{"compound": "trigonal Pd₂LaBaP₂", "space_group": "P3̄m1, trigonal", "method": "MS0", "volume [Å³ per atom]": 23}
{"compound": "Ag2HgSiSe4", "space_group": "Pmn21", "method": "LDA", "volume [Å³ per atom]": 24}
{"compound": "NbWO4", "space_group": "P2/m", "method": "r²SCAN+rVV10", "volume [Å³ per atom]": 12}
{"compound": "cubic ZnCd₃S₄", "space_group": "P4̄3m, cubic", "system": "P = 1.5 GPa", "method": "PET-OMat-S (machine-learned potential)", "volume [Å³ per atom]": 24}
{"compound": "trigonal Zn₃Hg₃Mg₂S₈", "space_group": "P3m1, trigonal", "method": "r2SCAN", "volume [Å³ per atom]": 23}
{"compound": "monoclinic ThSrBr₆", "space_group": "C2/m, monoclinic", "method": "rVV10", "volume [Å³ per atom]": 37}
{"compound": "trigonal Ga₂ZnAg₂", "space_group": "P3̄m1, trigonal", "method": "HSE06", "volume [Å³ per atom]": 18}
{"compound": "Hf4Se7S", "space_group": "Cm", "method": "r²SCAN+rVV10", "volume [Å³ per atom]": 25}
{"compound": "orthorhombic Ti₂HfCN", "space_group": "Imm2, orthorhombic", "method": "r2SCAN", "volume [Å³ per atom]": 13}
{"compound": "orthorhombic Li₄WTa₅", "space_group": "Cmmm, orthorhombic", "method": "LDA", "volume [Å³ per atom]": 16}
{"compound": "Cd3Zn2S3Se2", "space_group": "R3m", "method": "LDA", "volume [Å³ per atom]": 23}
{"compound": "orthorhombic Ga₃In₂P₂As₃", "space_group": "Imm2, orthorhombic", "system": "(001) plane strained biaxially by +2%", "method": "PET-MAD-S 1.6 (machine-learned potential)", "volume [Å³ per atom]": 24}
{"compound": "rhombohedral Cu₂MgS₂", "space_group": "R3̄m, rhombohedral", "method": "PBEsol", "volume [Å³ per atom]": 15}
{"compound": "trigonal Sn₂S₂SeTe", "space_group": "P3m1, trigonal", "method": "r²SCAN+rVV10", "volume [Å³ per atom]": 26}
{"compound": "trigonal SnPb₂S₂Te", "space_group": "P3̄m1, trigonal", "method": "PET-OMAD-S (machine-learned potential)", "volume [Å³ per atom]": 27}
{"compound": "orthorhombic Pd₂NbZr₇", "space_group": "Amm2, orthorhombic", "method": "r2SCAN", "volume [Å³ per atom]": 21}
{"compound": "trigonal Al₃InN₂As₂", "space_group": "P3m1, trigonal", "system": "P = 5 GPa", "method": "HISS", "volume [Å³ per atom]": 17}
{"compound": "orthorhombic BiAgSr", "space_group": "Cmc2₁, orthorhombic", "method": "PET-MAD-S 1.6 (machine-learned potential)", "volume [Å³ per atom]": 30, "observed": "BiAgSr (P63/mmc): volume 29.10 Å³/atom (diffraction)"}
{"compound": "cubic TaTlBa₂O₆", "space_group": "Fm3̄m, cubic", "method": "HSEsol", "volume [Å³ per atom]": 14}
{"compound": "rhombohedral Zn₂Cd₃Se₂Te₃", "space_group": "R3m, rhombohedral", "method": "r²SCAN+D3(BJ)", "volume [Å³ per atom]": 29}
{"compound": "orthorhombic ZnMg₃O₄", "space_group": "Pmmm, orthorhombic", "system": "P = 12 GPa", "method": "BLYP", "volume [Å³ per atom]": 9}
{"compound": "rhombohedral Ba₃Sb₂O₈", "space_group": "R3̄m, rhombohedral", "system": "(0001) plane strained biaxially by +1.2%", "method": "HSE06", "volume [Å³ per atom]": 18}
{"compound": "monoclinic Al₄NbTi₃", "space_group": "Pm, monoclinic", "method": "r2SCAN", "volume [Å³ per atom]": 16}
{"compound": "orthorhombic Mo₂WNbSe₈", "space_group": "Pmm2, orthorhombic", "method": "rVV10", "volume [Å³ per atom]": 22}
{"compound": "rhombohedral Al₂Ga₃N₅", "space_group": "R3m, rhombohedral", "method": "r2SCAN", "volume [Å³ per atom]": 11}
{"compound": "trigonal K₃BrI₂", "space_group": "P3̄m1, trigonal", "method": "PBEsol+D3(BJ)", "volume [Å³ per atom]": 37}
{"compound": "Cu2Sb-type MnAlGe", "space_group": "P4/nmm", "method": "HSE06", "remark": "doubtful", "volume [Å³ per atom]": 17, "observed": "volume 15.15 Å³/atom (diffraction)"}
{"compound": "cubic Ru₃V", "space_group": "Pm3̄m, cubic", "method": "r2SCAN", "volume [Å³ per atom]": 13}
{"compound": "tetragonal Sr₄SbPBr₂", "space_group": "I4̄m2, tetragonal", "method": "r2SCAN", "volume [Å³ per atom]": 34}
{"compound": "orthorhombic RbKCl₂F₂", "space_group": "Cmcm, orthorhombic", "method": "mBEEF", "volume [Å³ per atom]": 24}
{"compound": "SrPbFeBiO6", "space_group": "F-43m", "method": "PET-OMat-S (machine-learned potential)", "remark": "not the ground state", "volume [Å³ per atom]": 14}
{"compound": "L12 PdPt₃", "method": "r²SCAN+SOC", "volume [Å³ per atom]": 15}